vdW-DF3-opt2 run on monazite EuO4P finished: site-resolved spin magnetic moment of Eu = 6.07 Bohr magnetons
BLYP run on Bi2MnTe4 (R-3m) (remark: it relaxed far from the starting structure; without LO-TO splitting) finished: highest-frequency Γ mode without LO–TO splitting = 136 cm^-1
r²SCAN run on orthorhombic I, based on the r²SCAN-rVV10 crystal structure finished: high-frequency relative permittivity = 10.8
HSE06+D3 run on GeIn2Na2Se6 (Cc) finished: computed band gap = 2.34 eV [experiment: band gap = 2.47 eV (powder, UV-vis-NIR diffuse reflectance)]
B3LYP run on TaCl5 (C2/m) (remark: it relaxed far from the starting structure) finished: atomic volume = 103.5 Å^3/atom [experiment: volume = 26.38 Å³/atom (193 K, diffraction)]
MS2 run on MgCr2O4 (Cmcm) finished: computed direct gap E_g^dir = 2.57 eV [experiment: MgCr2O4 (Fd-3m): optical gap = 1.95 eV (nanostructure, diffuse reflectance)]
BLYP run on cubic MnO4V2 finished: formation energy = -2.19 eV atom⁻¹
LDA run on orthorhombic FeSi2 finished: computed band gap = 0.70 eV [experiment: band gap = 0.88 eV (thermal gap extrapolated to 0 K, intrinsic resistivity)]
LDA run on CsCl-type BrTl finished: a = 3.839 Å [experiment: a = 3.97 Å (CsCl type, 298 K)]
revPBE+D3 run on orthorhombic CuGeO3 (Pmma) (remark: of the electrons alone, at long wavelengths) finished: index of refraction (n) = 2.37, birefringence = 0.666
r²SCAN run on half-Heusler HfPtSn finished: formation energy = -1.09 eV atom⁻¹
r2SCAN+rVV10 run on orthorhombic GeS finished: computed direct gap E_g^dir = 1.29 eV [experiment: smallest direct gap = 1.59 eV (single crystal, 295 K, photoreflectance)]
optB88-vdW run on AlB2-type B2Mg finished: formation energy = -0.19 eV atom⁻¹ [experiment: formation enthalpy = -51.5 kJ/mol, or -0.178 eV/atom (calorimetry)]
r2SCAN0 run on rock-salt NaF (Fm-3m) finished: aggregate shear modulus = 37.0 GPa, effective isotropic Young modulus Y = 91.3 GPa, polycrystalline Poisson's ratio ν = 0.233, C11 = 124 GPa, C12 = 23.5 GPa, C13 = 23.5 GPa [experiment: shear modulus = 30.7 GPa, Young's modulus = 79.01 GPa (single crystal), Poisson's ratio = 0.236 (isotropic average of measured elastic constants), C11 = 97 GPa, C12 = 22.9 GPa (4.2 K)]
AM05 run on coulsonite (FeO4V2) finished: atomic volume = 10.2 Å^3/atom [experiment: volume = 10.79 Å³/atom (diffraction)]
r2SCAN+rVV10 run on rock-salt SYb (Fm-3m) finished: atomic volume = 21.1 Å^3/atom [experiment: volume = 22.87 Å³/atom (diffraction)]